Computed values

Within HSE06+D3, nitrogen (Immm, no. 71) (at 1.5 GPa) is found to have a calculated band gap of 9.12 eV. Experiment gives N2 (Pa-3) an optical gap of 8.5 eV (film, 6 K, VUV absorption).
CIn4Cl6O (R3m, no. 160) (at 1 GPa) was studied in DD-RSH-CAM, where its calculated band gap equals 3.58 eV.
Within r2SCAN meta-GGA, Sc6MgZnO2 (Fm-3m, no. 225) (+1.6% biaxial strain in the (110) plane) is found to have a calculated band gap of 0.00 eV.
manganese monoboride (Cmcm, no. 63) (+1.6% biaxial strain in the (010) plane) was studied in HSE06 hybrid DFT, where its calculated band gap equals 0.00 eV. When unstrained MnB (Pnma) is measured, the band gap is 0 eV (a metal, no gap).